* SrTiO3 (strontium titanium trioxide) (R3m), +0.75% biaxial strain parallel to (11-20): DFT (PBE) mean atomic volume 12.5 A^3/atom; vs measured: unstrained SrTiO3 (Pm-3m): volume 11.85 Å³/atom (diffraction)
* tetragonal zirconium(IV) oxide: WC mean atomic volume 11.0 A^3/atom; vs measured: volume 11.16 Å³/atom (diffraction)
* fluorite-type Al2Cu (Fm-3m), started as Fm-3m: AM05 mean atomic volume 15.7 A^3/atom; vs measured: Al2Cu (I4/mcm): volume 14.96 Å³/atom (diffraction)
* SnPbGe2 (P-4m2), +1.5% uniaxial deformation along [100]: MACE-MPA-0 (machine-learned potential) mean atomic volume 30.5 A^3/atom
* SrCaHf2O6 (P4/mmm): SevenNet-l3i5 (machine-learned potential) mean atomic volume 14.0 A^3/atom
* zinc-blende gallium(III) antimonide (F-43m): CHGNet 0.3.0+D3(BJ) (machine-learned potential) mean atomic volume 28.3 A^3/atom
* HfZrH4 (Fd-3m): DFT (r2SCAN) mean atomic volume 8.9 A^3/atom
* MgV2O6 (magnesium metavanadate) (C2/m): PET-OMat-S (machine-learned potential) mean atomic volume 14.0 A^3/atom